## Cu2Al2TeS3 (space group C2, No. 5)
r2SCAN results
bulk modulus: 77 GPa

## LiZnPO4·H2O (space group Pna2_1, No. 33), (100) surface
r2SCAN+rVV10 results
surface energy: 0.76 J/m2

## filled skutterudite PrFe4As12
r2SCAN results
density: 7.34 g/cm³
energy above competing phases: -5 meV/atom
states at Fermi level: 0.33 per eV per atom

## NaBC (space group P6_3/mmc, No. 194)
AFQMC on cohesion (against r2SCAN) results
correction by AFQMC to the cohesive energy: -0.12 eV per atom

## CsCl-type TiBe
PBEsol results
volume: 12.3 Å³/atom

## CdAl4As4Se (space group R3m, No. 160)
r2SCAN+rVV10 results
volume: 23.6 Å³/atom

## AuGa (space group Pnma, No. 62)
LDA results
volume: 16.9 Å³/atom
experimental value: volume 17.14 Å³/atom (diffraction)

## Ag6MnF12 (space group R-3, No. 148)
r2SCAN results
volume: 14.5 Å³/atom

## Zn2Mo3O8 (space group P6_3mc, No. 186)
HSE06 results
calculated band gap: 3.00 eV
experimental value: band gap 1.9 eV

## TaS2 (space group P6_3/mmc, No. 194), spin-unpolarized
r2SCAN results
density: 6.65 g/cm³
states at Fermi level: 0.773 per eV per atom
experimental value: TaS2 (hexagonal, P63/mmc): density 6.86 g/cm³

## Y2MnS4 (space group Cmc21)
HSE06 results
calculated band gap: 2.07 eV

## TiCuGe (space group Pnma, No. 62)
r2SCAN results
shear modulus: 65 GPa
Young's modulus: 170 GPa

## CaPd5As2 (space group I4/mmm, No. 139)
r2SCAN results
volume: 17.1 Å³/atom

## CsSnSbTe3 (space group P2_1/m, No. 11)
r2SCAN+rVV10 results
bulk modulus: 20 GPa

## Mn2Pt5Ga (space group Pbam, No. 55), (041) surface
r2SCAN results
work function: 5.04 eV

## Na2Mo2O7 (space group Cmce), (001) surface
r2SCAN results
ionization potential: 7.09 eV

## Sc7Ge2Te2 (space group Imm2, No. 44), spin-unpolarized
r2SCAN results
shear modulus: 42.8 GPa
Young's modulus: 108 GPa

## Ca2PF (space group Pmmn)
AFQMC on the volume (with the RPA's size correction) results
bulk modulus by AFQMC: 58 GPa
volume by AFQMC: 21.30 Å³ per atom
correction by AFQMC to the volume: 0.5 %

## Li3Co2FeO6 (space group C2/m)
r2SCAN+U results
gain of a spin spiral over the lowest collinear order: 0.0 meV per magnetic atom
angle from collinear of the spiral's nearest spins that turn: 0.00 °
twist of the spin spiral: 0 ° per nm

## KAgNi2F6 (space group P4/mmm, No. 123), (001) surface
r2SCAN+U results
surface energy: 0.59 J/m2

## SnSi2O6 (space group C2/c, No. 15)
AFQMC on the volume (with the RPA's size correction) results
bulk modulus by AFQMC: 109.5 GPa
volume by AFQMC: 12.02 Å³ per atom
correction by AFQMC to the volume: -0.9 %

## ScSi (space group Fm-3m, No. 225)
r2SCAN results
density: 2.96 g/cm³
cohesive energy: 4.72 eV/atom
states at Fermi level: 0.84 per eV per atom
experimental value: ScSi (Cmcm): density 3.363 g/cm³ (X-ray)

## ZrFeSi (space group Pnma, No. 62)
r2SCAN results
bulk modulus: 152 GPa

## skutterudite-type NiP3, (310) surface, spin-unpolarized
r2SCAN results
surface energy: 0.97 J/m2

## YTh2Si2 (space group P4/mbm, No. 127)
r2SCAN results
formation energy: -0.72 eV/atom

## CuSc5S8 (space group F-43m), element: Sc
r2SCAN+U+V (U and V by linear response) results
largest moment of an atom by r2SCAN+U+V: 0.00 μB

## AgAsTeO6 (space group P-31c, No. 163)
r2SCAN results
formation energy: -0.99 eV/atom

## CuAu-ordered InGaP2 (space group P-4m2)
r2SCAN results
volume: 22.9 Å³/atom

## Sc7Mn6Ge8 (space group I4/mmm, No. 139)
r2SCAN results
largest atomic moment: 3.59 μB
magnetisation: 0.01 T
size of the spin polarisation at Fermi level: 8 %
lead of parallel spins over the best other order: -66 meV per magnetic atom

## ScTiO3 (space group R-3, No. 148)
r2SCAN+U results
largest atomic moment: 0.67 μB
magnetisation: 0.00 T
lead of parallel spins over the best other order: -1.3 meV per magnetic atom

## GaAl2N3 (space group Cm, No. 8), (313) surface
r2SCAN results
surface energy: 2.32 J/m2

## Hg2CdS3 (space group Cc, No. 9)
r2SCAN+rVV10 results
formation energy: -0.39 eV/atom